{"compound": "Cr3Ge", "space_group": "Pm-3n", "method": "MACE-MPA-0 (machine-learned potential)", "average volume per atom [Å³ per atom]": 12.1}
{"compound": "HfWS2Se2", "space_group": "P3m1, no. 156", "method": "DFT (LDA)", "density of states within about 0.2 eV of the Fermi energy [states/eV per atom]": 0.170}
{"compound": "PbCdSeTe", "space_group": "R3m", "system": "+1.6% uniaxial strain along [0001]", "method": "DFT-PBEsol", "min. optical phonon freq. at Γ (imag. as negative) [cm^-1]": 56.60}
{"compound": "ZrCo3Si7", "space_group": "R-3c", "method": "DFT-PBE", "formation enthalpy [eV/atom]": -0.49}
{"compound": "NiP2F12", "space_group": "I-42d, no. 122", "method": "DFT-r2SCAN", "maximum local spin moment [μ_B]": 1.820}
{"compound": "AlSb", "space_group": "F-43m", "expt.": "band gap 1.6 eV (300 K)", "method": "DFT (LDA)", "theoretical electronic band gap [eV]": 1.07}
{"compound": "PbSi5N8", "space_group": "R-3m", "system": "+3% biaxial strain in the (0001) plane", "method": "PET-OMat-S (machine-learned potential)", "average volume per atom [Å³ per atom]": 10.1}
{"compound": "HfSSe", "space_group": "P3m1, no. 156", "system": "-4.5% uniaxial strain along [0001]", "method": "DFT (LDA)", "remark": "doubtful: the gap is so narrow that the bands may be crossed or inverted", "theoretical direct gap Eg,dir [eV]": 1.126}
{"compound": "AlYScN3", "space_group": "P3m1, no. 156", "method": "DFT (LDA)", "theoretical electronic band gap [eV]": 0.27}
{"compound": "VGaCGe", "space_group": "P3m1, no. 156", "method": "DFT-PBE", "average volume per atom [Å³ per atom]": 16.1}
{"compound": "Pb6S5Se", "space_group": "P-3m1", "system": "+4.5% biaxial strain in the (0001) plane", "method": "DFT (LDA)", "theoretical electronic band gap [eV]": 0.00}
{"compound": "rock salt YSb", "space_group": "Fm-3m, no. 225", "expt.": "density 5.97 g/cm³ (cubic), a = 6.165 Å (single crystal, 293 K, single-crystal X-ray diffraction)", "method": "DFT-PBEsol", "D_calc [g cm⁻³]": 6.110, "average nearest-neighbour interatomic distance [angstrom]": 3.059, "length of lattice vector a [angstrom]": 6.118, "average Y-site bond length (6 nearest neighbors) [angstrom]": 3.059}
{"compound": "Ga5P2As2Sb", "space_group": "I-4m2, no. 119", "method": "DFT-PBEsol", "formation enthalpy [eV/atom]": -0.28}
{"compound": "NbTaC2", "space_group": "P4/mmm", "method": "DFT-PBE", "average volume per atom [Å³ per atom]": 11.2}
{"compound": "NiCo2VSi2", "space_group": "Pmn21, no. 31", "method": "DFT-r2SCAN", "density of states within about 0.4 eV of the Fermi energy [states/eV per atom]": 0.917}
{"compound": "Si2CGe", "space_group": "R3m", "method": "DFT-PBEsol", "density of states within about 0.2 eV of the Fermi energy [states/eV per atom]": 0.215}